[PBEsol] Nb₃Sb (Pm-3n, no. 223): formation energy = -0.34 eV/atom
[PBE] IrCuAl2 (P4/mmm): average DOS within approximately ±0.2 eV of the Fermi level = 0.379 states/eV per atom, mean carrier speed at the Fermi energy = 6.809 10⁵ m/s
[PW91] bismuth oxyselenide (I4/mmm, no. 139), under biaxial strain of +2.25% in the (001) plane (remark: doubtful: the gap is so narrow that the bands may be inverted): hole conductivity effective mass (directional harmonic mean) = 0.509 mₑ; vs lab value: unstrained Bi2O2Se (I4/mmm): hole mass 0.3 m_e (single crystal, transverse, ARPES)
[PBEsol] rhombohedral germanium telluride: theoretical direct gap E_g,dir = 0.513 eV